First-principles data

With PET-OMat-S (machine-learned potential), we obtain for Y2TeS in R3m an enthalpy of formation of -1.72 eV atom⁻¹.
With TASK, we obtain for CsRbZnTe in F-43m a computed E_g (direct) of 3.092 eV.
With BEEF-vdW, we obtain for LiCdPTe4 in I-4 an effective mass of electrons of 0.94 m₀.
Calculations on MnFe in Cmmm with PBEsol+DMFT yield a largest screened d-shell local moment in the paramagnetic phase of 0.763 Bohr magnetons, a maximum instantaneous local moment of a d shell of 2.194 Bohr magnetons and a mass enhancement m*/m of 1.938.
Calculations on SnGe in P-3m1 (pressurized to 4 GPa) with vdW-DF3-opt1 yield a cell volume per atom of 26.6 Å³/atom.
Measurements on unstrained WS2 (P63/mmc) find a volume of 17.68 Å³/atom (diffraction). Calculations on 2H-tungsten disulfide (+2% (0001) biaxial strain) with vdW-DF3-opt1 yield a cell volume per atom of 18.4 Å³/atom.
Calculations on Ga2TeSe in R-3m with hybrid DFT (HSE06) (remark: without LO-TO splitting) yield an ω_max(Γ) of 166 cm^-1.
With hybrid DFT (HSE06), we obtain for CsAcSe2 in P6_3/mmc (+1.6% (11-20) biaxial strain) a computed bandgap of 3.28 eV.
Calculations on W2S3Se in Imm2 with hybrid DFT (HSE06) yield a mean density of states in a window of roughly ±0.4 eV centred on E_F of 0.215 states/eV per atom.
Calculations on MgTiRhGa in F-43m with DFT (r2SCAN) yield an effective mass of electrons of 1.64 m₀.
With DFT (PBEsol), we obtain for BeCd2S2Se in Imm2 a lowest optical phonon frequency at Γ (imaginary shown as negative) of 46.40 cm^-1.
With DFT (r2SCAN), we obtain for KLi2SbS4 in I-42m an effective mass of electrons of 0.71 m₀.
With r²SCAN-L, we obtain for In2GaAsBi2 in I-4m2 (cell parameters taken from In2GaAsSb2) a computed bandgap of 0.00 eV.
With hybrid DFT (HSE06), we obtain for ScCuOTe in P4/nmm a computed E_g (direct) of 1.952 eV.
Calculations on TaNbIr4Al6 in I4/mmm with HISS yield a computed bandgap of 0.00 eV.
Calculations on CuNbO3 in C2/m with hybrid DFT (HSE06) yield a lowest optical phonon frequency at Γ (imaginary shown as negative) of 41.93 cm^-1.